Pd₂SrGeP (I4mm) by MACE-MPA-0 (machine-learned potential) (remark: without LO-TO splitting) → highest optical phonon frequency at Γ 208 cm-1
Cd₂Ge₂PSbAs₂ (C2) by SevenNet-l3i5 (machine-learned potential) → Hill-averaged shear modulus GH 16.11 GPa, Young's modulus (Voigt–Reuss–Hill average) 43.52 GPa, maximum zone-centre vibrational frequency of the computational cell 338.9 cm-1, Poisson's ratio (Hill) 0.351, longitudinal sound speed in the polycrystalline material 3.686 km s⁻¹, polycrystalline shear wave velocity 1.766 km s⁻¹
In3Al2SbTe6 (C2/m) by PET-MAD-S 1.6 (machine-learned potential) → volume per atom 29.8 A^3/atom
SrC₆ (R3̄m) by DFT-HSE06 (remark: without LO-TO splitting) → highest optical phonon frequency at Γ 1466 cm-1 [lab value: SrC6 (stage-1 graphite intercalation compound, P63/mmc): highest zone-centre phonon 1510 cm⁻¹ (300 K, micro-Raman)]
CdCu₂SiSTe₃ (Cm) by BEEF-vdW → formation energy -0.24 eV per atom
WV (Pm3̄m) by DFT-r2SCAN → volume per atom 14.4 A^3/atom
Ti2W (I4/mmm), +3% biaxial strain in the (001) plane by r²SCAN+SOC → computed bandgap energy 0.00 eV
Sr4BaTe5 (I4/mmm) by mTASK → computed bandgap energy 3.40 eV
CaPt2GaGe (I4mm) by SG4 → DOS near EF (about ±0.2 eV) 0.462 states/eV per atom
BaFBr (P6̄m2), using the BaFI cell parameters by DFT-r2SCAN → average nearest-neighbor distance ⟨dNN⟩ 2.951 Å, average distance from the Br site to its 12 nearest neighbors 3.673 Å
AlAuS₂ (C2/c), (001) in-plane biaxial strain of +1.5%, no out-of-plane cell relaxation by GW (G0W0 from HSE06) → computed bandgap energy 1.66 eV
Al₂ZnAuLa (I4̄m2) by PET-MAD-S 1.6 (machine-learned potential) → formation energy -0.63 eV per atom
AgCu₂Sr₃As₃ (R32) by DFT-r2SCAN → DOS near EF (about ±0.4 eV) 0.181 states/eV per atom, maximum zone-centre vibrational frequency of the computational cell 219.1 cm-1, mixing energy relative to SrCuAs and SrAgAs in the P6̄m2 structure 0.196 meV/atom
Ge₅SnS₅Te (P3m1), -2.4% (0001) biaxial strain by rVV10 → computed bandgap energy 0.00 eV
CuBrCl (P21/m), on the lattice of AgBrCl by rVV10 → computed bandgap energy 0.00 eV
zinc-blende GaN (F-43m), +1.2% biaxial strain in the (110) plane by DFT-HSE06 → computed bandgap energy 2.83 eV [lab value: unstrained GaN (cubic, F-43m): band gap 3.3 eV]
K2NaLiZn2S4 (C222) by DFT (LDA) → volume per atom 20.1 A^3/atom
Si₂N₂O (disilicon dinitride oxide) (Cmc2₁), -1% uniaxial strain parallel to [001] by DFT-r2SCAN → first-shell O bond distance (max.) 1.626 Å, mean transverse normal strain 0.111 %
CsFeF6 (R-3m) by DFT-HSE06 → magnetic moment per atom 0.38 μB/atom
Al₃In₂Sb₅ (R3m) by DFT-r2SCAN (remark: without LO-TO splitting) → highest optical phonon frequency at Γ 324 cm-1
In₃Sc (I4/mmm) by r²SCAN+SOC → computed bandgap energy 0.00 eV
Al₃In₅Sb₈ (R3m) by DFT-PBEsol → elastic constant C44 20.60 GPa, Poisson's ratio (Hill) 0.283, empirically estimated Vickers hardness 3.541 GPa, longitudinal sound speed in the polycrystalline material 3.861 km s⁻¹, polycrystalline shear wave velocity 2.123 km s⁻¹, Debye temperature from elastic wave velocities 220.8 K
GaAgSr₂ (Fm3̄m) by MACE-MPA-0 (machine-learned potential) (remark: without LO-TO splitting) → highest optical phonon frequency at Γ 110 cm-1
InCuAg (I4mm) by DFT-HSE06 → lowest optical phonon frequency at Γ (imaginary shown as negative) 105.2 cm-1